crystal	symmetry	case	functional	remark	result	experiment
InGa₅Sb₆	R3, no. 146	+1% isotropic strain within the (0001) plane	DFT (LDA)	-	energy relative to the unstrained cell 2.146 meV/atom; mean in-plane stress, positive in tension 1.191 GPa	-
MgPb2SnSe3S	Pm	-	MACE-MPA-0 (machine-learned potential)	-	transverse speed of sound in a polycrystal 1.481 km/s; elastic Debye temperature 164.9 K	-
Ca₄Ga₆O₁₃	I4̄3m, no. 217	-	HSE12s	-	calculated smallest direct gap 5.229 eV; shear modulus (Hill average) 31.26 GPa; Young's modulus (Hill average) 84.78 GPa; elastic constant C11 133.6 GPa; elastic constant C12 80.53 GPa; elastic constant C44 34.87 GPa	-
Y₂Sc₃In₂N₇	R3m, no. 160	-	DFT-PBEsol	-	elastic Debye temperature 614.8 K	-
Na₂LiMoF₆	Fm3̄m, no. 225	-	DFT (LDA)	-	lowest optical phonon at the zone centre (negative if imaginary) -144.3 cm⁻¹	-
ordered Mg₀.₅Hg₀.₅Te	I4̄2d, no. 122	-	PBEsol+D3(BJ)	-	volume 33.1 Å³/atom	-
La₂PtGe₃	Imm2, no. 44	-	BLYP	-	density of states within about 0.2 eV of the Fermi level 0.460 states/eV per atom	-
D019 Fe₃Ga	-	uniaxial strain ∥ [0001]: +1.6%	DFT-r2SCAN	-	volume 12.3 Å³/atom	unstrained Fe3Ga (Pm-3m): volume = 12.45 Å³/atom (diffraction)
CsRbOsO2F4	Cm	+3% biaxial strain in the (001) plane	DFT-r2SCAN	-	lattice constant a 10.74 Å; lattice constant b 6.443 Å; density 5.203 g/cm³; mean distance to the nearest neighbour 2.146 Å; strain normal to the (001) plane -2.623 %	-
Ge2Si	I-4m2	-	HSE12s	-	calculated smallest direct gap 1.038 eV	-
Ag₃AlGa₂O₆	C2/m, no. 12	-	DFT (LDA)	-	volume 11.2 Å³/atom	-
RuGaGe	F4̄3m, no. 216	-	DFT-HSE06	without LO-TO splitting	highest zone-center phonon frequency 185 cm-1	-